Simulation summary

Q: What does HSE06+D3 give for Sb$_{4}$Te$_{3}$Se$_{3}$ (#8)?
A: The computed minimum direct energy gap is 0.19 eV, the computed fundamental gap including spin–orbit effects is 0.19 eV, the density is 6.59 g cm⁻³ and the energy relative to the most stable decomposition products is 5 meV atom⁻¹.
As measured, Sb2Se1.5Te1.5 (alloy) has an optical gap of 0.09 eV (optical properties).

Q: What does optB86b-vdW give for 1T-hafnium diselenide (#164)?
A: The ΔE$_{f}$ is -1.34 eV atom⁻¹.

Q: What does HSE06, as a correction to r2SCAN+rVV10 give for a (010)-oriented surface of ZnNiSi$_{2}$O$_{6}$ (#15) (remark: about 0.6 eV more on a face of like energy)?
A: The HSE06 ionisation potential (IP) is 7.90 eV and the HSE06 electron affinity of the most stable surface is 2.66 eV.

Q: What does r2SCAN+rVV10 give for SrAu$_{5}$ (#191)?
A: The crystal elongation from the Wulff construction is 1.11, the equilibrium morphology flatness is 1, the largest {hkl} Wulff area fraction is 27 %, the weighted surface energy γ̄ (Wulff shape) is 1.103 J/m², the E$_{f}$ of a 5 nm nanoparticle is -0.278 eV atom⁻¹ and the sphericity of the equilibrium crystal shape is 0.98.

Q: What does HSE06 hybrid DFT give for orthorhombic calcium bismuth tantalate?
A: The volume is 13.5 Å³ per atom.
As measured, it has a volume of 13.21 Å³/atom (diffraction).

Q: What does r2SCAN meta-GGA give for KMg3Ga8 (P3m1)?
A: The volume is 19.8 Å³ per atom.

Q: What does r2SCAN meta-GGA give for a neutral Se vacancy in Y2AuSe (Cmcm) (Se-rich)?
A: The ΔE$_{f}$ is 4.69 eV.

Q: What does HSE06 hybrid DFT give for LiBa$_{2}$ReN$_{4}$ (#11)?
A: The computed minimum direct energy gap is 2.83 eV and the computed fundamental gap including spin–orbit effects is 2.83 eV.